Computed values

compound; space group; case; experimental value; theory; result
Au3Tl2CsTe3; No. 167; spin-restricted; -; r2SCAN+rVV10; "density 8.48 g/cm³; cohesive energy 3.07 eV/atom"
Zn2PdNi3B2; No. 8; spin-restricted; -; DFT-r2SCAN; volume 10.5 Å³ per atom
Ho2CaS4; No. 122; spin-restricted; Ho2CaS4 (orthorhombic, Pnma): density = 5.1 g/cm³; DFT-PBE; density 5.67 g/cm³
ScRu2Sb; Fm-3m; (110) surface; -; r2SCAN+rVV10; work function 4.11 eV
Mn3Sr4O8Cl2; No. 139; -; -; DFT-r2SCAN; formation energy -2.67 eV per atom
Ca3LiN5; No. 160; spin-restricted; -; DFT-PBE; volume 13.9 Å³ per atom
Al3NiTi2; No. 194; -; -; DFT-r2SCAN; "density 4.40 g/cm³; energy above competing phases -3 meV/atom; cohesive energy 4.68 eV/atom; states at Fermi level 0.55 per eV per atom"
NiZrSi; No. 189; -; -; DFT-r2SCAN; volume 14.9 Å³ per atom
Ba2Se2O7; No. 11; -; -; r2SCANh; "calculated least direct gap 5.41 eV; density 5.00 g/cm³; energy above competing phases 24 meV/atom"
Rb2HfF6; P-3m1; -; volume = 17.43 Å³/atom (diffraction); DFT-HSE06; volume 18.1 Å³ per atom
CaBr2; R-3m; -; -; r2SCAN+rVV10; "calculated excess of a free layer's least direct gap over its band gap 0.35 eV; depth of a free layer's highest filled level below the vacuum's 7.98 eV; step in the vacuum level across a free layer 0.00 eV; calculated excess of a free layer's band gap over the crystal's 0.63 eV; net moment of a free layer 0 μB per nm²"
AlMn2Si; No. 139; -; -; DFT-r2SCAN; "largest atomic moment 2.98 μB; size of the spin polarisation at Fermi level 0.0 %"
Mn2O3 (manganese(III) oxide); No. 12; -; Mn2O3 (ζ, perovskite, P-1): band gap = 0.45 eV (direct); r2SCAN+rVV10; calculated least direct gap 0.99 eV
CdCr2Se4; P63mc; -; CdCr2Se4 (Fd-3m): saturation magnetisation = 0.45 T (extrapolated to 0 K); DFT-r2SCAN; "largest atomic moment 3.01 μB; magnetisation 0.45 T; lead of parallel spins over the best other order 4.2 meV per magnetic atom"
FeSi (iron monosilicide); No. 14; spin-restricted; FeSi (P213): formation enthalpy = -76.9 kJ/mol (298 K); DFT-r2SCAN; formation energy -0.18 eV per atom
AuTlS2; No. 63; -; -; DFT-r2SCAN; volume 30.3 Å³ per atom
ThSc2SrO6; No. 31; -; -; DFT-r2SCAN; volume 13.2 Å³ per atom
MnMoSCl3; C2/c; -; -; r2SCAN+U; formation energy -1.15 eV per atom
LiAlHf2N4; I-4m2; no spin; -; DFT-r2SCAN; "density 8.91 g/cm³; cohesive energy 6.14 eV/atom"
Mn4NaP3; No. 123; -; -; DFT-r2SCAN; formation energy -0.57 eV per atom
Cr2KF6; No. 14; -; -; DFT-HSE06; "calculated least direct gap 2.98 eV; density 3.27 g/cm³"
Sr2Rb2NF3; No. 166; start: HSE06; -; GW (G0W0 from HSE06); calculated band gap 3.11 eV
MgLi4F6; No. 5; -; -; DFT-r2SCAN; formation energy -3.32 eV per atom
CaTlF3; No. 221; -; -; r2SCAN with spin-orbit coupling; "spin splitting at the valence edge in r2SCAN 0.000 meV; Rashba coefficient of the valence edge in r2SCAN 0.00 eV Å; spin splitting at the conduction edge in r2SCAN 0.000 meV; Rashba coefficient of the conduction edge in r2SCAN 0.00 eV Å; valley splitting of the valence edge in r2SCAN 0.000 meV"